Simulation summary

NaBiSn2O6 [P4mm], at 3 GPa by PBE => cell volume per atom 13.7 Å^3/atom
monoclinic cobalt diarsenide by PBEsol => minimum first-shell coordination distance d_min of As 2.289 Å, distance from arsenic to the furthest atom in its first coordination sphere 2.482 Å
ordered ScIn0.5Ga0.5Se3 [No. 146] by HSE06 => calculated Eg^dir 1.677 eV
ordered Ta0.5Nb0.5W [No. 10], +2% biaxial strain in the (001) plane by LAK => near-Fermi-level density of states (DOS, window half-width ≈ 0.2 eV) 0.709 states/eV per atom
WTi [No. 221] by r2SCAN (remark: without LO-TO splitting) => top zone-centre optical mode 247 1/cm
ordered CdS0.5Te0.5 [No. 156], +2% biaxial strain in the (0001) plane by r2SCAN => calculated Eg^dir 0.550 eV
In3GaSe4 [P3m1] by PBE+D3 (remark: doubtful: it includes the strain energy of another functional's geometry) => formation energy per atom -0.54 eV/atom
ordered Zr0.25Ti0.75O2 [No. 21], +1.6% biaxial strain in the (010) plane by PW91 (remark: doubtful) => reciprocal of the direction-averaged inverse hole effective mass 2.297 mₑ
2H-copper indium oxide [No. 194] by PBEsol => calculated Eg^dir 0.691 eV
CdCaCl4 [No. 10] by HSE06@PBE => calculated energy gap 5.13 eV
CuPdCs2F6 [No. 225] by PET-MAD-S 1.6 (machine-learned potential) => lowest q = 0 optical phonon frequency ν_opt (minus sign if imaginary) -225.1 1/cm
NbW2VS8 [No. 156] by PBE => total magnetic moment per atom 0.06 μB per atom
SnSi2O6 [No. 5], +2% uniaxial strain along [001] by MACE-MPA-0 (machine-learned potential) => cell volume per atom 15.0 Å^3/atom
Cr2ZrN3 [No. 139] by PET-OMat-S (machine-learned potential) (remark: not the ground state) => B0 172 GPa
Y2InGaO6 [P-6m2] by SevenNet-0+D3(BJ) (machine-learned potential) (remark: without LO-TO splitting) => top zone-centre optical mode 682 1/cm
EuBrI [No. 62] by PBE+U => highest spin magnetic moment among all atomic sites 6.740 Bohr magnetons
ScSb [P63/mmc] by PBE => formation energy per atom -0.73 eV/atom [lab value: ScSb (Fm-3m): formation enthalpy = -224 kJ/mol (298 K, direct synthesis calorimetry)]
ordered Mg0.375Zn0.625O [No. 6], Pm order with 54% unlike pairs by PBEsol => cell volume per atom 11.9 Å^3/atom
NiCo2PdO4 [No. 10], -0.75% biaxial strain in the (100) plane by PBE => cell length a 4.941 Å, lattice parameter b 2.822 Å, unit-cell edge length c 5.974 Å, ρ_calc 7.166 g/cc, mean NN distance 1.881 Å, minimum first-shell coordination distance d_min of O 1.858 Å
Cd2Sc2AlGaO8 [Pm] by MACE-MPA-0 (machine-learned potential) => B0 144 GPa
PtFe4 [No. 139] by PBEsol (remark: doubtful) => near-Fermi-level density of states (DOS, window half-width ≈ 0.2 eV) 1.064 states/eV per atom, spin polarization around the Fermi energy -47.09 %
CdI2-type hafnium(IV) sulfide by vdW-DF-C09 => calculated Eg^dir 1.683 eV
CdSn3O4 [No. 12] by HSE06@PBE => calculated energy gap 1.67 eV
MoHfS4, ultrathin sheet by LDA => WF 6.43 eV
ordered Al0.5In0.5P0.5Sb0.5 [No. 25] by GW (G₀W₀@PBEsol) => calculated Eg^dir 0.768 eV
L12 TiPd3 [Pm-3m] by optB88-vdW => calculated energy gap 0.00 eV
SnGePb3 [No. 8] by vdW-DF-cx => near-Fermi-level density of states (DOS, window half-width ≈ 0.2 eV) 0.209 states/eV per atom
tetragonal perovskite lead(II) titanate, at 8 GPa by MACE-MPA-0+D3(BJ) (machine-learned potential) => cell volume per atom 12.0 Å^3/atom [lab value: PbTiO3 (P4mm) at ambient pressure: volume = 12.62 Å³/atom (298 K, diffraction)]
Ni3Co2Si10 [No. 12], +2% biaxial strain in the (001) plane, other dimensions held by PBE (remark: doubtful) => strain-induced change in total energy 10.53 meV/atom
ordered KTa0.5Nb0.5O3 [No. 25] by PBEsol => cell length a 3.982 Å, lattice parameter b 7.965 Å, unit-cell edge length c 4.015 Å, ρ_calc 5.843 g/cc, mean NN distance 2.119 Å
ordered ZnSn0.5Ge0.5O3 [No. 146], -4.5% biaxial strain in the (0001) plane, other dimensions held by PBE => mean NN distance 1.906 Å, minimum first-shell coordination distance d_min of Zn 1.936 Å, distance from zinc to the furthest atom in its first coordination sphere 1.953 Å
high quartz (silicon(IV) oxide), -1% biaxial strain in the (11-20) plane by HSE06@PBE => calculated Eg^dir 7.780 eV [lab value: unstrained SiO2 (P42/mnm): optical gap = 8.75 eV (single crystal, 290 K, optical absorption threshold)]